DFT results

A15 IrV3 | r²SCAN | atomic volume 13.4 Å3/atom; vs measured: volume 13.70 Å³/atom (diffraction)
α-GeSe | vdW-DF3-opt2 | atomic volume 23.3 Å3/atom; vs measured: volume 22.91 Å³/atom (diffraction)